First-principles data

Crystal, Space group, Case, Functional, Remark, Result, measured
rhombohedral calcium bismuth telluride CaBi2Te4, "R-3m, #166", -, rev-vdW-DF2, -, volume 34.4 Å³ per atom, -
rhombohedral lutetium manganese antimonide LuMn5Sb6, "R-3, #148", -, DFT-r2SCAN, -, net magnetic moment 1.63 μB per atom, -
MnP-type IrSi, -, -, DFT-PBE, -, shear modulus 84 GPa; Young's modulus 222 GPa, -
perovskite FeTiO3, Pnma, -, "a learned potential, harmonic, on a structure that the potential relaxed and DFT didn't", -, "lowest optical phonon at Γ (negative if imaginary) by a learned potential -162 cm⁻¹; highest phonon at Γ without the LO shift by a learned potential 775 cm⁻¹; lowest phonon among the waves that double the cell (negative if imaginary) by a learned potential -105 cm⁻¹; most imaginary phonon (negative, or 0 if there is none) by a learned potential -162 cm⁻¹; top of the phonon spectrum by a learned potential 775 cm⁻¹", "FeTiO3 (ilmenite, R-3): highest zone-centre phonon 681.7 cm⁻¹ (300 K, Raman spectroscopy)"
tetragonal GdRh2SiB, "I4mm, #107", -, DFT-PBE, -, largest atomic moment 6.94 μB; magnetisation 0.00 T; size of the spin polarisation at Fermi level 0.0 %; lead of parallel spins over the best other order -7 meV per magnetic atom, -
tetragonal cesium manganese iodide Cs3MnI5, "I4/mcm, #140", -, r2SCAN+U, the magnetic order is undecided, largest atomic moment 4.51 μB; magnetisation 0.13 T; lead of parallel spins over the best other order 0.0 meV per magnetic atom, -
cubic intermetallic VCo3, "Fm-3m, #225", -, DFT-r2SCAN, -, largest atomic moment 2.02 μB; magnetisation 1.30 T; size of the spin polarisation at Fermi level 48 %; lead of parallel spins over the best other order 28 meV per magnetic atom, -
EuSO4, I41/a, -, "r2SCAN+U, with Eu²⁺ and U = 5 eV", -, band gap with the 4f electrons by r2SCAN+U 4.37 eV, -
MgGe(BO3)2, R-3, -, AFQMC on cohesion (with the RPA's size correction), -, cohesive energy by AFQMC 5.96 eV per atom; share of the cohesive energy that comes from correlation 31 %, -
Li2Fe3Ni9Si4P3, P-6, -, DFT-r2SCAN, -, net magnetic moment 0.00 μB per atom, -
trigonal Ra2SeBr2, "P-3m1, #164", -, r2SCAN+rVV10, -, calculated band gap 3.42 eV, -
tetragonal LiRhSiO4, "P4_122, #91", -, DFT-r2SCAN, -, formation energy -2.07 eV per atom, -
Lu2MgTiO6, P21/c, gap: HSE06, the Bethe-Salpeter equation (on r2SCAN's bands), -, binding energy of the lowest singlet exciton by the Bethe-Salpeter equation 1.068 eV; height of the first bright exciton above the lowest singlet 0.000 meV; total oscillator strength of the first bright exciton 0.26 per nm³; best-polarised oscillator strength of the first bright exciton 0.8 per nm³; height of the lowest singlet exciton above the lowest triplet 201.3 meV, -
Tl2CN2, C2/m, -, rev-vdW-DF2, -, density 7.03 g/cm³; energy above competing phases 115 meV/atom, -
rhombohedral intermetallic ScRu2Pd2Al3, "R3m, #160", -, DFT-r2SCAN, -, volume 14.3 Å³ per atom, -
rhombohedral magnesium indium sulfide MgIn2S4, "R-3m, #166", -, DFT-HSE06, -, calculated band gap 2.03 eV, -